DFT results

Q: What does MACE-MPA-0 (machine-learned potential) give for a (0 0 1)-oriented rock-salt SbSc surface (Fm-3m, #225) (d_slab = 8.8 Å)?
A: The surface energy is 0.55 J/m².

Q: What does PBE give for HfN3Zr2 (I4/mmm, #139)?
A: The lattice constant a is 3.237 Å and the lattice constant c is 13.74 Å.

Q: What does r2SCAN give for a thin (11-20)-oriented layer of CoNiPd (with a thickness of about 8 Å)?
A: The work function is 4.42 eV.

Q: What does PBE+D3 give for Sb4Se3SI4 (Pm)?
A: The energy of mixing from SbSeI and SbSI in the Pnma structure is 1.925 meV/atom.

Task: estimate the LAK result for P_O (next to 2 Al and 2 Lu) in AlLuO3 (R32, #155) (x_P = 4.17%).
Answer: net spin moment of the cell 1 μB and largest spin moment on one atom 0.285 μB

Q: What does RPBE+D3 give for SrPbF4 (R-3m)?
A: The mean electron mass is 0.62 electron masses.

Task: estimate the LDA result for an ultrathin sheet of In2SeTe (Pmn21, #31) (2 monolayers).
Answer: ionization potential 5.45 eV

Q: What does HSEsol give for a sheet of ScSbSeTe2 (R3m) (1 layer) (remark: doubtful)?
A: The ionization potential is 4.72 eV.

Q: What does r2SCAN give for a (11-20)-oriented GaInN2 surface (R3m, #160) (d_slab = 10.2 Å) (remark: doubtful: it includes the strain energy of another functional's geometry)?
A: The surface energy is 1.44 J/m².

Q: What does r2SCAN+D3(BJ)-ATM give for Ag_Cd in CdS8Zn7 (P3m1, #156) (1-in-4 replacement) (remark: doubtful: the moment doesn't fit the electron count, so bands are partly filled on this k-mesh)?
A: The net spin moment of the cell is 0.778 μB and the largest spin moment on one atom is 0.132 μB.

Q: What does PBE+D3(BJ) give for V_S (q = 0) in S (P3121, #152) (relative to the pure elements, supercell of 24 atoms) (remark: doubtful: it includes the strain energy of another functional's geometry)?
A: The defect formation energy is 1.26 eV.

Q: What does r2SCAN give for a (1 0 0)-oriented AlGa4Sb5 surface (Imm2, #44) (d_slab = 4.3 Å)?
A: The mean distance to the nearest neighbour is 2.607 Å, the distance between the film's outermost nuclei is 2.745 Å and the shortest distance between two atoms is 2.602 Å.

Q: What does HSE03 give for In_i (q = 0) in AlInSb2 (P3m1, #156) (36-site supercell)?
A: The net spin moment of the cell is 1 μB and the largest spin moment on one atom is 0.043 μB.

Task: estimate the r2SCAN+rVV10 result for V_Bi (q = 0) (site 2 of 2) in Bi2Sb2SeTe5 (Cm, #8) (relative to the pure elements, supercell of 30 atoms) (remark: doubtful: it includes the strain energy of another functional's geometry).
Answer: defect formation energy 2.45 eV

Q: What does HSE06 give for an ultrathin sheet of BrMoP?
A: The theoretical widest gap near the Fermi level is 0.847 eV and the theoretical gap between filled and empty levels is 0.847 eV.

Task: estimate the HSE06@PBE result for N_O (next to 2 Sn and 1 Zn) in O3SnZn (C2/m, #12) (x_N = 8.33%).
Answer: theoretical widest gap near the Fermi level 2.287 eV, theoretical gap between filled and empty levels 2.287 eV, net spin moment of the cell 1 μB and largest spin moment on one atom 0.284 μB
When undoped O3SnZn (R-3) is measured, the band gap is 3.7 eV (powder, optical absorption).